Computed values

PBE+D3 gives hexagonal GaP a V/N of 20.9 Å³/atom. Experiment gives GaP (F-43m) a volume of 20.24 Å³/atom (diffraction).
DFT (PBE) gives anti-NiAs-type NNb (uniaxial strain ∥ [0001]: +3%) a V/N of 11.0 Å³/atom. As measured, unstrained NNb (P63/mmc) has a volume of 10.55 Å³/atom (diffraction).